Computed values

Be5Si5C6N2 (P3m1, No. 156)
functional: HSE
calculated energy band gap: 0.5 eV

K2MnI6 (P21/c, No. 14)
functional: GGA-PBE
ρ_calc: 4.05 g cm⁻³
energy above the lowest-energy combination of other phases: 13 meV per atom
cohesive energy: 2.31 eV atom⁻¹

BiPdO2Br (I4mm, No. 107)
functional: r2SCAN+rVV10
magnetic moment: 0.0 μB per atom

Ni3HgPbS2 (R-3m, No. 166)
functional: r²SCAN
ρ_calc: 8.84 g cm⁻³
energy above the lowest-energy combination of other phases: -15 meV per atom
cohesive energy: 3.67 eV atom⁻¹
DOS(E_F): 0.26 per eV per atom

MgZn2S3 (Imm2, No. 44)
functional: r²SCAN
cell volume per atom: 21 Å^3/atom

CdNi4O8 (R-3m, No. 166)
functional: r2SCAN+U
formation energy per atom: -0.9 eV atom⁻¹

CaNi2Zn3 (P6/mmm, No. 191)
functional: r²SCAN
cell volume per atom: 15 Å^3/atom

NiAuBi2 (P-3m1, No. 164)
functional: r²SCAN
ρ_calc: 12.45 g cm⁻³
energy above the lowest-energy combination of other phases: -4 meV per atom
cohesive energy: 3.17 eV atom⁻¹
DOS(E_F): 0.43 per eV per atom

SrLaFeTcO6 (P21, No. 4)
functional: r²SCAN
maximum local magnetic moment: 3.77 Bohr magnetons
volume magnetization μ_0M: 0.00 T
energetic preference for ferromagnetism over the lowest-lying alternative ordering: -166.5 meV per magnetic atom

Cs2KCrF6 (Fm-3m)
functional: r2SCAN+U+rVV10
remark: the magnetic order is undecided
maximum local magnetic moment: 2.41 Bohr magnetons
volume magnetization μ_0M: 0.20 T
energetic preference for ferromagnetism over the lowest-lying alternative ordering: 0.0 meV per magnetic atom

La2Zr3Si4 (P21/c, No. 14)
functional: r²SCAN
bulk modulus: 102 GPa

Mg2SeBr2 (P-3m1, No. 164)
functional: r2SCAN+rVV10
cell volume per atom: 24 Å^3/atom

MgFe4Al8 (I4/mmm)
functional: r²SCAN
ρ_calc: 4.13 g cm⁻³
energy above the lowest-energy combination of other phases: 9 meV per atom
cohesive energy: 4.00 eV atom⁻¹
DOS(E_F): 0.42 per eV per atom

monoclinic Lu4Al2O9
functional: HSE
calculated energy band gap: 5.7 eV

K2MnBr6 (Fm-3m, No. 225)
functional: GGA-PBE
ρ_calc: 3.54 g cm⁻³
energy above the lowest-energy combination of other phases: -47 meV per atom
cohesive energy: 2.69 eV atom⁻¹

ZrSiTe (P4/nmm, No. 129)
functional: optB86b-vdW
magnetic moment: 0.0 μB per atom

orthorhombic GdCrO3
functional: r²SCAN
ρ_calc: 7.67 g cm⁻³
energy above the lowest-energy combination of other phases: -76 meV per atom
cohesive energy: 6.36 eV atom⁻¹
experimental value: density = 7.662 g/cm³ (perovskite, from unit-cell volume)

RbBeF3 (Pm-3m, No. 221)
functional: r2SCAN0
calculated minimum vertical gap between the valence and conduction bands: 11.26 eV
ρ_calc: 4.65 g cm⁻³
energy above the lowest-energy combination of other phases: 434 meV per atom

Bi2O2Se (C2/m)
functional: r2SCAN+D4
ρ_calc: 8.34 g cm⁻³
energy above the lowest-energy combination of other phases: 98 meV per atom

RhTe4 (P21/c, No. 14)
functional: r²SCAN
magnetic moment: 0.0 μB per atom

LaRhTe (P63/mmc, No. 194)
functional: r²SCAN
cell volume per atom: 25 Å^3/atom

BaSc2OF6 (Amm2, No. 38)
functional: r²SCAN
magnetic moment: 0.0 μB per atom

Li3TaO4 (P2/c, No. 13)
functional: r²SCAN
calculated energy band gap: 5.0 eV
experimental value: Li3TaO4 (alloy, Fm-3m): band gap = 4.65 eV

CsLaZnTe3 (Cmcm, No. 63)
functional: GGA-PBEsol
magnetic moment: 0.0 μB per atom